First-principles data

[HSE06] NbTe4(1 0 0) surface (P4/mcc), 13.0 Å film: work function Φ = 4.84 eV
[PBEsol] CsYbS2(11-20) surface (R-3m), 5.9 Å film (remark: 4f levels left out): calculated Eg = 1.74 eV
[PBEsol] V2Mo2Al3(0001) surface (R-3m), 12.3 Å film: work function Φ = 4.34 eV
[MACE-MPA-0 (machine-learned potential)] BeCdHgS3 (P3m1): incompressibility = 58 GPa
[r2SCAN] TiS2, Ta(Ti) in a sheet, 25% Ta: D(E) averaged from about 0.4 eV below to about 0.4 eV above EF = 0.410 states/eV per atom
[r²SCAN+D3(BJ)] YbPb(1 0 1) surface (P4/mmm), 13.8 Å film: work function Φ = 3.51 eV
[HSE06] Pd4Au3Al(1 0 0) surface (I4/mmm), 10.2 Å film: D(E) averaged from about 0.2 eV below to about 0.2 eV above EF = 0.202 states/eV per atom
[r²SCAN+rVV10] ScTaFe4 (F-43m): D(E) averaged from about 0.4 eV below to about 0.4 eV above EF = 0.535 states/eV per atom, electron spin polarization in an energy window around EF = 6.27 %, maximum atom-resolved spin moment = 2.417 μ_B; vs measured: ScTaFe4 (alloy, P63/mmc): ordered moment = 0.32 μB (for Fe, 1.5 K, neutron powder diffraction)